InGa2N3 (space group C222) by PBE0 => calculated band gap 2.58 eV
orthorhombic Ag5Cl2PS4 (space group No. 38) by HSE06 => calculated band gap 2.54 eV; vs experiment: optical gap = 2.71 eV (at room temperature, by diffuse reflectance)